DFT results

Calculations on a neutral Ni vacancy in MnFeNi (space group P3m1) (27-atom cell) with DFT (r2SCAN) (remark: doubtful: the cells may be in different spin or electronic states, so their differences needn't come from the stated change) yield a density of states within about 0.4 eV of the Fermi level of 0.892 states/eV per atom, a spin polarisation near the Fermi level of -21.86 %, a net spin moment of the cell of 56.99 μB and a largest spin moment on one atom of 2.860 μB. With GFN1-xTB (tight binding), we obtain for TaSi4C5 (space group Imm2) a density of states within about 0.4 eV of the Fermi level of 0.291 states/eV per atom. With DFT (PBE), we obtain for HfTa2Nb2C5 (space group Cm) a density of states within about 0.4 eV of the Fermi level of 0.304 states/eV per atom. Calculations on a neutral Ge vacancy (next to 1 Ge and 3 Sn) in SnSi3Ge4 (space group P3m1) (32-atom cell) with DFT (LDA) yield a density of states within about 0.4 eV of the Fermi level of 0.185 states/eV per atom. With DFT (PBE), we obtain for a Ta_Ti center in α-titanium (space group P63/mmc) (1/36 substitution) (remark: doubtful: the average over energy may be far from the value at the Fermi level itself, and can even change the other way) a density of states within about 0.4 eV of the Fermi level of 1.278 states/eV per atom. With rev-vdW-DF2, we obtain for a V_Ge^{0} center (site 7 of 11) in Ge11Si4C (space group Pm) (32-atom host supercell) a density of states within about 0.4 eV of the Fermi level of 0.081 states/eV per atom. With DFT (r2SCAN), we obtain for Pt3In7 (space group Im-3m) (remark: doubtful) a density of states within about 0.4 eV of the Fermi level of 0.271 states/eV per atom. With WC, we obtain for an Al_Ge center (4-fold site) in Ge2Si3C3Sn2 (space group P3m1) (with 25% aluminum) a density of states within about 0.4 eV of the Fermi level of 0.116 states/eV per atom. Calculations on an O_i^{0} center in rutile iridium(IV) oxide (24-atom host supercell) with DFT (PBE) yield a density of states within about 0.4 eV of the Fermi level of 0.449 states/eV per atom. With DFT (PBE), we obtain for a neutral W vacancy (site 2 of 2) in Hf3W3C5 (space group Cm) (33-atom cell) a density of states within about 0.4 eV of the Fermi level of 0.314 states/eV per atom. Calculations on ZnSe (space group Fm-3m) with optB88-vdW (remark: doubtful) yield a density of states within about 0.4 eV of the Fermi level of 0.257 states/eV per atom. Calculations on an Al_In center in AuAg9In2 (space group P4/mmm) (1/4 substitution) with DFT (PBEsol) (remark: doubtful) yield a density of states within about 0.4 eV of the Fermi level of 0.286 states/eV per atom. Calculations on CaIn2 (space group Cmcm) (+1% biaxial strain in the (10-10) plane) with vdW-DF-C09 yield a density of states within about 0.4 eV of the Fermi level of 0.180 states/eV per atom. With AM05, we obtain for HfTaNbN3 (space group P21/m) a density of states within about 0.4 eV of the Fermi level of 0.303 states/eV per atom. With DFT (r2SCAN), we obtain for a Sb_Mo center in Mo2CrN3 (space group P-6m2) (with 12.5% antimony) a density of states within about 0.4 eV of the Fermi level of 0.643 states/eV per atom. Calculations on NbWS4 (space group P-6m2) with r2SCAN+rVV10 yield a density of states within about 0.4 eV of the Fermi level of 0.349 states/eV per atom. Calculations on a Te_Cd^{0} center in AgCd2AlTe4 (space group Pmm2) (32-atom host supercell) with DFT (PBEsol) (remark: doubtful: the average over energy may be far from the value at the Fermi level itself, and can even change the other way) yield a density of states within about 0.4 eV of the Fermi level of 0.056 states/eV per atom. With WC, we obtain for HfZrTiN3 (space group I4mm) a density of states within about 0.4 eV of the Fermi level of 0.356 states/eV per atom. Calculations on Cu4O3 (space group I41/amd) with DFT (PBEsol) yield a density of states within about 0.4 eV of the Fermi level of 0.485 states/eV per atom, a spin polarisation near the Fermi level of 2.78 % and a largest spin moment on one atom of 0.191 μB. Experimentally, it has an ordered moment of 0.46 μB (single crystal, for Cu, single-crystal neutron diffraction). With DFT (PBE), we obtain for PtAg (space group P-6m2) (remark: doubtful) a density of states within about 0.4 eV of the Fermi level of 0.482 states/eV per atom. Calculations on Si5C (space group I-4m2) with GFN1-xTB (tight binding) yield a density of states within about 0.4 eV of the Fermi level of 0.085 states/eV per atom. With DFT (PBEsol), we obtain for a P_C center in Si4CGe3 (space group Amm2) (1/4 substitution) a density of states within about 0.4 eV of the Fermi level of 0.147 states/eV per atom. With DFT (PBEsol), we obtain for a Si_V^{0} center in A15 trivanadium silicide (space group Pm-3n) (32-atom host supercell) (remark: doubtful: the average over energy may be far from the value at the Fermi level itself, and can even change the other way) a density of states within about 0.4 eV of the Fermi level of 1.005 states/eV per atom. With r2SCAN+D3(BJ), we obtain for a S_Te center in ZrPtSe3Te (space group P3m1) (1/4 substitution) a density of states within about 0.4 eV of the Fermi level of 0.165 states/eV per atom.